Calculated properties

compound; space group; system; functional; elastic shear modulus [GPa]; modulus of elasticity [GPa]; observed
YbLuGa4Al2; P4/mmm; -; r2SCAN; 62.2; 147; -
tetragonal thallium monoselenide; -; -; r2SCAN+rVV10; 15; 39; -
NiAs-type vanadium phosphide; -; -; r2SCAN; 110.6; 255; -
Al3O4F; P-1; -; r2SCAN+rVV10; 76; 192; -
LiEuCdIn; F-43m; -; r2SCAN; 23.6; 59; -
Rh2B; Pnnm; -; r2SCAN; 68; 188; -
KLaZr2S6; C2/m; -; r2SCAN; 15; 37; -
Mg2Si; Fm-3m; -; PBE; 46; 107; shear modulus 47.6 GPa (single crystal, isotropic average of measured single-crystal elastic constants), Young's modulus 120 GPa (antifluorite)
Rh2CdPb2; P4/mbm; -; r2SCAN; 34; 93; -
FeNiAl2Si; P3m1; -; r2SCAN; 95.6; 237; -
PdAu2Bi3; R3m; -; r2SCAN; 13; 38; -
LiSrLaF6; P3; -; r2SCAN+rVV10; 33; 85; -
potassium tetrafluoroindate; Cmcm; -; r2SCAN; 20; 53; -
Ti3O4; I4/mmm; -; PBE; 109; 281; -
beryllium fluoride; C2/c; -; r2SCAN; 18.1; 41; -
RbNbO3; Pm-3m; -; r2SCAN; 127.9; 314; -
TaPd6In; P4/mmm; -; r2SCAN; 83; 216; -
Ba3Sc4O9; R-3m; -; r2SCAN; 67.9; 174; -
PbCdF6; R-3; -; r2SCAN+rVV10; 15; 39; -
YGa(BO3)2; R-3; -; r2SCAN; 79; 205; -
Na2TaWO6; I4/mmm; -; r2SCAN; 116; 296; -
HfPt3; P63/mmc; -; PBE; 93.8; 248; -
CaBe2N2; Fddd; -; PBE; 104; 256; -
sodium manganese dioxide; R-3; -; r2SCAN+U; 68.1; 168; -
strontium disilicide; P-3m1; nonmagnetic calculation; r2SCAN; 40; 98; -
CrMo2O6; P21/c; -; PBE; 113; 289; -
ScIr3; P63/mmc; -; PBE; 109.7; 285; -
hexagonal WO3; P6/mmm; -; r2SCAN; 123; 304; -
gamma-CuBr; F-43m; -; r2SCAN; 11; 32; -
RbScBr3; P63/mmc; -; r2SCAN+rVV10; 7; 20; -
PtAu7In2; Amm2; -; r2SCAN; 18; 53; -
Gd2Ag2Zn; P4/mbm; -; r2SCAN; 13; 38; -